Calculated properties

In$_2$Ga$_2$AsSb$_3$ (Pmm2) by PBEsol0 → volume 29.2 Å³ per atom
ordered Sn$_{0.375}$Si$_{0.125}$Ge$_{0.5}$ (Pmm2), at 3 GPa by DFT (PBEsol) → volume 25.4 Å³ per atom
Ca2LaAl9 (R-3m) by DFT-LDA → volume 19.7 Å³ per atom
In$_4$N$_2$PAs (I-4) by PET-OMAD-S (machine-learned potential) → volume 20.4 Å³ per atom
CaCu$_2$InS$_4$ (I-42m) by r2SCAN meta-GGA → volume 19.9 Å³ per atom
YCuOTe (P4/nmm) by LDA+U → volume 17.5 Å³ per atom
α-germanium nitride, +2.4% equibiaxial strain in (11-20) by PET-OMat-S (machine-learned potential) → volume 13.2 Å³ per atom
HgAs$_2$S$_4$ (C2/m) by HSE06 hybrid DFT → volume 24.4 Å³ per atom
LuSH (P-6m2) by SCAN → volume 13.8 Å³ per atom
HgGa4P4Te (R3m), -1.2% biaxial strain in the (0001) plane by r2SCAN meta-GGA → volume 22.2 Å³ per atom
CsLaS2 (R-3m) by PET-OMat-S (machine-learned potential) → volume 33.1 Å³ per atom
TlScF$_6$ (R-3) by r2SCAN meta-GGA (remark: doubtful: two programs disagree under PBEsol) → volume 15.3 Å³ per atom
BeTe (F-43m) by PBEsol+D3(BJ)+SOC → volume 21.3 Å³ per atom
Sr$_4$PbTe$_5$ (I4/m) by MACE-MPA-0 (machine-learned potential) → volume 37.4 Å³ per atom
Mg$_2$S$_3$O (P2$_1$) by r2SCAN+D3(BJ)-ATM → volume 16.2 Å³ per atom
MgZr$_3$N (Pmmm), -2.4% equibiaxial strain in (100) by HSE06 hybrid DFT → volume 18.3 Å³ per atom
Mo2AlRh (P4/mmm) by r2SCAN meta-GGA → volume 14.7 Å³ per atom
ordered NaBr$_{0.75}$I$_{0.25}$ (Pm-3m) by HSE06 hybrid DFT → volume 28.9 Å³ per atom
In$_3$AlPSb$_3$ (Amm2) by r2SCAN meta-GGA → volume 31.2 Å³ per atom
In$_3$GaP$_2$Sb$_2$ (Pmm2) by HISS+SOC → volume 28.0 Å³ per atom
Hf$_3$Fe$_2$CoPt$_6$ (C2/m) by HISS (remark: doubtful) → volume 15.7 Å³ per atom
Hg2ZnSeTe2 (Imm2) by SG4 → volume 30.2 Å³ per atom
Pb6SeSTe4 (C2/m, #12) by PET-MAD-S 1.6 (machine-learned potential) → volume 32.7 Å³ per atom
Pt$_3$Zn (P-6m2) by r2SCAN meta-GGA → volume 14.8 Å³ per atom [experiment: Pt3Zn (Pm-3m): volume 14.75 Å³/atom (diffraction)]
fergusonite lanthanum niobate, -2.4% equibiaxial strain in (001) by DFT (PBEsol) → volume 13.2 Å³ per atom [experiment: unstrained LaNbO4 (C2/c): volume 13.95 Å³/atom (diffraction)]
AgNi (Pm-3m) by DFT (PBEsol) → volume 13.5 Å³ per atom
HfSeHI (Cm) by r2SCAN+D3(BJ) → volume 20.5 Å³ per atom
BaPtP$_2$ (P2/m) by BEEF-vdW → volume 23.9 Å³ per atom
NaIrS2 (P-3m1) by rev-vdW-DF2 → volume 18.2 Å³ per atom
D019 Fe$_3$Ga (P6$_3$/mmc), under uniaxial strain of +1.6% in the [0001] direction by PET-OMat-S (machine-learned potential) → volume 12.3 Å³ per atom [experiment: unstrained Fe3Ga (Pm-3m): volume 12.45 Å³/atom (diffraction)]
iron monoboride (FeB) (P-6m2), +1.5% equibiaxial strain in (11-20) by DFT-LDA → volume 7.9 Å³ per atom [experiment: unstrained FeB (Pnma): volume 8.23 Å³/atom (300 K, diffraction)]
InGa$_3$NP$_2$As (Pmm2), -3% equibiaxial strain in (001) by r2SCAN meta-GGA → volume 18.9 Å³ per atom